Calculated properties

Formula  Space group  Case  Functional  Remark  Result  expt.
Al2FeLa3O9  P-3m1  -  MS-PBEl  doubtful  calculated width of the largest electronic gap close to E_F 1.232 eV  -
In6S2Se3Te  Cm  -  HSE06+D3(BJ)  -  calculated width of the largest electronic gap close to E_F 1.266 eV; calculated highest occupied to lowest unoccupied eigenvalue gap 1.266 eV  -
B3Ba4N6Na  Im-3m  C replacing N, 1 in 12  HSE  doubtful: the run may have ended in a false, metastable or unconverged electronic or spin state  calculated width of the largest electronic gap close to E_F 2.043 eV; calculated highest occupied to lowest unoccupied eigenvalue gap 0.000 eV; maximum local spin moment 0.275 μ_B  -
GaIn4N5  I-4  Si replacing N (next to 4 In), 1 in 15  HSE  -  calculated width of the largest electronic gap close to E_F 0.289 eV; calculated highest occupied to lowest unoccupied eigenvalue gap 0.289 eV; total magnetization of the cell 1 μ_B; maximum local spin moment 0.263 μ_B  Ga0.2In0.8N (alloy, P63mc): band gap 0.98 eV (film, 10 K, photoluminescence)
MgSnGe2O7  C2  S substituting for O (site 3 of 4), 14.3% S  HSE  -  calculated width of the largest electronic gap close to E_F 3.651 eV; calculated highest occupied to lowest unoccupied eigenvalue gap 3.651 eV  -
Ba3Hf2O7  I4/mmm  Lu substituting for Hf, 1 in 4  RS-DDH  -  calculated width of the largest electronic gap close to E_F 4.699 eV; calculated highest occupied to lowest unoccupied eigenvalue gap 0.000 eV; maximum local spin moment 0.241 μ_B  -
Mg2PbS4Sn  P2/m  neutral Mg-site vacancy (site 2 of 2), 32-atom cell  HSE  -  calculated width of the largest electronic gap close to E_F 0.896 eV; calculated highest occupied to lowest unoccupied eigenvalue gap 0.896 eV  -
HNaSeZn  R-3m  Cd replacing Zn, 1 in 8  SCAN0  -  calculated width of the largest electronic gap close to E_F 4.222 eV; calculated highest occupied to lowest unoccupied eigenvalue gap 4.222 eV  -
Ba2O6SnTi  Fm-3m  -  HSE03  -  calculated width of the largest electronic gap close to E_F 4.109 eV; calculated highest occupied to lowest unoccupied eigenvalue gap 4.109 eV  -
N6Zn  P1  In replacing Zn, 1 in 4  GGA-PBEsol  doubtful: the cell isn't fully relaxed  calculated width of the largest electronic gap close to E_F 1.650 eV; calculated highest occupied to lowest unoccupied eigenvalue gap 0.282 eV  -
1T-hafnium disulphide  -  Co replacing Hf, 1 in 9  HSE  -  calculated width of the largest electronic gap close to E_F 1.696 eV; calculated highest occupied to lowest unoccupied eigenvalue gap 0.000 eV  undoped HfS2 (1T layered, P-3m1): band gap 2.0 eV
Hf2S5Se3Sn2  P3m1  neutral S-site vacancy (site 5 of 5), 48-atom cell  HSE06+D3(BJ)  doubtful: the moment doesn't fit the electron count, so bands are partly filled on this k-mesh  calculated width of the largest electronic gap close to E_F 0.406 eV; calculated highest occupied to lowest unoccupied eigenvalue gap 0.000 eV; total magnetization of the cell 1.5 μ_B; maximum local spin moment 0.131 μ_B  -
H6LiNa2Rh  P-3m1  Ca replacing Na, 1 in 6  HSE  -  calculated width of the largest electronic gap close to E_F 3.717 eV; calculated highest occupied to lowest unoccupied eigenvalue gap 0.000 eV  -
AlAs6In6P  Imm2  neutral In-site vacancy (site 1 of 3), 28-atom cell  HSE  doubtful: the moment doesn't fit the electron count, so bands are partly filled on this k-mesh  calculated width of the largest electronic gap close to E_F 0.222 eV; calculated highest occupied to lowest unoccupied eigenvalue gap 0.000 eV; total magnetization of the cell 0.750 μ_B; maximum local spin moment 0.197 μ_B  -
CdS6Se2Zn7  Cm  As replacing S (site 1 of 6), 1 in 12  HSE  doubtful  calculated width of the largest electronic gap close to E_F 1.454 eV; total magnetization of the cell 1 μ_B; maximum local spin moment 0.299 μ_B  -
trirutile nickel tantalate  -  Si replacing Ni, 1 in 4  r²SCAN  -  calculated width of the largest electronic gap close to E_F 1.469 eV; calculated highest occupied to lowest unoccupied eigenvalue gap 0.000 eV  -
zirconium orthogermanate (ZrGeO4)  C2/c  Cu replacing Zr, 1 in 4  r²SCAN  -  calculated width of the largest electronic gap close to E_F 3.364 eV; calculated highest occupied to lowest unoccupied eigenvalue gap 0.000 eV  -
Al3Ga4InN8  Pm  neutral Ga-site vacancy (site 4 of 4), 64-atom cell  GGA-PBEsol  doubtful  calculated width of the largest electronic gap close to E_F 1.419 eV  -
caesium tribromide (CsBr3)  R-3m  S replacing Br (2-fold site), 1 in 24  r²SCAN  -  calculated width of the largest electronic gap close to E_F 1.330 eV; calculated highest occupied to lowest unoccupied eigenvalue gap 0.000 eV  -
AgF6Na2Tl  R3  Pb replacing Tl, 1 in 4  LDA  -  calculated width of the largest electronic gap close to E_F 1.770 eV; calculated highest occupied to lowest unoccupied eigenvalue gap 0.000 eV  -
NaRhSe2  R-3m  Cr replacing Rh, 1 in 7  HSE  -  calculated width of the largest electronic gap close to E_F 1.617 eV; calculated highest occupied to lowest unoccupied eigenvalue gap 1.617 eV; total magnetization of the cell 3 μ_B; maximum local spin moment 3.140 μ_B  -
Ba2CeO6Pt  Fm-3m  neutral O-site vacancy, 40-atom cell  r²SCAN  -  calculated width of the largest electronic gap close to E_F 1.252 eV; calculated highest occupied to lowest unoccupied eigenvalue gap 1.252 eV  -
Cd4SeTe3  P-4m2  -  TASK  -  calculated width of the largest electronic gap close to E_F 1.896 eV; calculated highest occupied to lowest unoccupied eigenvalue gap 1.896 eV  -
HgZn5S3Te3  P3m1  neutral Zn-on-Te antisite (site 2 of 3), 36-atom cell  LC-ωPBE  doubtful: a hybrid seldom loses a moment, so this one has probably kept a false state from its start  calculated width of the largest electronic gap close to E_F 4.311 eV; calculated highest occupied to lowest unoccupied eigenvalue gap 4.311 eV; total magnetization of the cell 0.000 μ_B; maximum local spin moment 0.000 μ_B  -
LiScTl2F6  Fm-3m  neutral Tl vacancy, 40-atom cell  HSE  -  calculated width of the largest electronic gap close to E_F 5.473 eV; calculated highest occupied to lowest unoccupied eigenvalue gap 0.000 eV; maximum local spin moment 0.114 μ_B  -
lambda-manganese(IV) oxide  -  neutral Mn-site vacancy, 24-atom cell  HSE  not the ground state  calculated width of the largest electronic gap close to E_F 1.240 eV; calculated highest occupied to lowest unoccupied eigenvalue gap 0.469 eV; total magnetization of the cell 17 μ_B; maximum local spin moment 2.859 μ_B  undoped MnO2 (β): band gap 0.26 eV (thermal gap from intrinsic conduction, intrinsic conductivity vs temperature)
HfPt2S6  R-3  Y replacing Hf, 1 in 4  vdW-DF-cx  -  calculated width of the largest electronic gap close to E_F 1.140 eV; calculated highest occupied to lowest unoccupied eigenvalue gap 0.000 eV  -
N3WY  Cmcm  neutral N-site vacancy (4-fold site), 30-atom cell  GGA-PBEsol  -  calculated width of the largest electronic gap close to E_F 1.172 eV; calculated highest occupied to lowest unoccupied eigenvalue gap 0.000 eV  -
Bi4Fe8O17S  Pm  -  PBE0  not the ground state  calculated width of the largest electronic gap close to E_F 2.946 eV; calculated highest occupied to lowest unoccupied eigenvalue gap 2.946 eV; maximum local spin moment 4.241 μ_B  -
BaCr2O8Tl2  R-3m  neutral O self-interstitial, 26-atom cell  r2SCAN+rVV10  -  calculated width of the largest electronic gap close to E_F 1.324 eV; calculated highest occupied to lowest unoccupied eigenvalue gap 0.852 eV  -
BrGa2ITe2  Cm  -  B3PW91  -  calculated width of the largest electronic gap close to E_F 2.160 eV; calculated highest occupied to lowest unoccupied eigenvalue gap 2.160 eV  -
MnNa2O6Te  R3  -  HSE12s  -  calculated width of the largest electronic gap close to E_F 4.273 eV; calculated highest occupied to lowest unoccupied eigenvalue gap 4.273 eV; maximum local spin moment 2.898 μ_B  -